* BaSnS2 [P21/c, monoclinic]: r²SCAN compression modulus 30 GPa
* LuNiGa [Pnma]: r²SCAN compression modulus 110 GPa
* Fe2Pd3 [Cmcm]: r²SCAN compression modulus 172 GPa
* niobium monoxide (NbO) [Pm-3m, cubic]: r²SCAN compression modulus 260 GPa
* BiInO2 [R-3m]: r²SCAN+rVV10 compression modulus 129 GPa
* BiInS2 [P21/m, monoclinic]: r²SCAN+rVV10 compression modulus 48 GPa
* Dy2FeSbO7 [Imma, orthorhombic]: r²SCAN+U compression modulus 192 GPa
* MgZr2Be2 [P4/mbm, tetragonal]: r²SCAN compression modulus 97 GPa
* Cu2BeSiTe4 [I-42m, tetragonal]: r²SCAN+rVV10 compression modulus 62 GPa
* cementite-type Pd3P: r²SCAN compression modulus 161 GPa
* ErAgSn [P63mc, hexagonal]: r²SCAN compression modulus 81 GPa
* Zr2NiGe2 [C2/m, monoclinic]: r²SCAN compression modulus 151 GPa
* NbVC2 [R-3m, rhombohedral]: r²SCAN compression modulus 288 GPa
* Fe-langasite Sr3Fe3TaSi2O14: r²SCAN compression modulus 98 GPa
* Hf5NbSi4 [P4/m]: r²SCAN compression modulus 159 GPa
* β-nickel pyroarsenate [C2/m, monoclinic]: r²SCAN+U compression modulus 134 GPa
* Sr4LaSe5 [I4/mmm, tetragonal]: r²SCAN compression modulus 50 GPa
* Sc2PdIn [P4/mmm]: r²SCAN compression modulus 90 GPa
* tetragonal perovskite TiSnO3: r²SCAN compression modulus 75 GPa [lab value: TiSnO3 (R-3): bulk modulus 23 GPa (synchrotron powder diffraction in a diamond anvil cell to 19 GPa)]
* V2Si [Pnma]: r²SCAN compression modulus 140 GPa
* AgIn2AlAs2Te2 [P-4m2, tetragonal]: r²SCAN+rVV10 compression modulus 55 GPa
* CaIrGe3 [I4mm, tetragonal]: r²SCAN compression modulus 99 GPa
* Ba7Al4Ge9 [Fmm2, orthorhombic]: r²SCAN compression modulus 41 GPa
* CdZnGe2As4 [I-4, tetragonal]: r²SCAN+rVV10 compression modulus 68 GPa